Zn4P2BrCl [I-4] | HSE06 | average volume per atom 23.3 Å³/atom
ordered K1.5Rb0.5CuAuCl2Br4 [P-4m2, tetragonal] | MACE-MPA-0+D3(BJ) (machine-learned potential) | average volume per atom 29.3 Å³/atom
Ga2SSe2 [Cm] | LAK | average volume per atom 25.3 Å³/atom
copper germanium sulfide [Imm2, orthorhombic] | r²SCAN | average volume per atom 18.3 Å³/atom
CoIrPt4Al8 intermetallic [C2/m, monoclinic] | GGA-PBEsol | average volume per atom 14.8 Å³/atom
Ni3PdPt4Sn4 [Cm] | PET-OMat-S (machine-learned potential) | average volume per atom 16.8 Å³/atom
Lu2PdCu intermetallic [Pmc2_1, orthorhombic] | PET-OMat-S (machine-learned potential) | average volume per atom 20.6 Å³/atom
Ti5Zn4Al intermetallic [P4/mmm, tetragonal] | GGA-PBEsol | average volume per atom 15.0 Å³/atom
ordered In0.6Al0.4P [C2/m, monoclinic] | PET-MAD-S 1.6 (machine-learned potential) | average volume per atom 18.8 Å³/atom
Ag2Si4Bi5As [P1, triclinic] | r²SCAN | average volume per atom 29.7 Å³/atom
potassium sodium mercury arsenide (K2Na2HgAs2) [R-3m, rhombohedral] | r²SCAN | average volume per atom 33.4 Å³/atom
β-sodium disulfide | PBEsol+D3 | average volume per atom 20.8 Å³/atom; vs observed: NaS (R-3m): volume 26.23 Å³/atom (diffraction)
Pb4MgTe3Se2 [I4mm, tetragonal] | GGA-PBEsol | average volume per atom 30.4 Å³/atom
magnesium silver indium sulfide (Mg2AgInS4) [Cm, monoclinic] | r2SCAN+D4 | average volume per atom 23.3 Å³/atom
ScZrNi4Ga2 intermetallic [Amm2, orthorhombic] | PET-OMat-S (machine-learned potential) | average volume per atom 14.6 Å³/atom
Pb2HgSnTeSe3 [Pm, monoclinic] | GGA-PBEsol | average volume per atom 27.8 Å³/atom
LiLuTe2 [P-3m1] | PET-MAD-S 1.6 (machine-learned potential) | average volume per atom 27.4 Å³/atom
palladium indium antimonide (Pd6InSb) [P-6m2, hexagonal] | r²SCAN | average volume per atom 16.1 Å³/atom
LuPdPb [P-62m] | GGA-PBEsol | average volume per atom 21.2 Å³/atom
Ba2AuAs [Immm] | r²SCAN | average volume per atom 31.7 Å³/atom
yttrium silver selenide (YAgSe2) [P-3m1, trigonal] | MACE-MPA-0 (machine-learned potential) | average volume per atom 24.5 Å³/atom
VCrGe2O8 [Imm2, orthorhombic] | MACE-MPA-0 (machine-learned potential) | average volume per atom 10.1 Å³/atom
cadmium zinc mercury telluride (Cd4ZnHgTe6) [P1, triclinic] | HSE06 | average volume per atom 34.2 Å³/atom
LaB2C6 [P6/mmm] | r²SCAN | average volume per atom 12.1 Å³/atom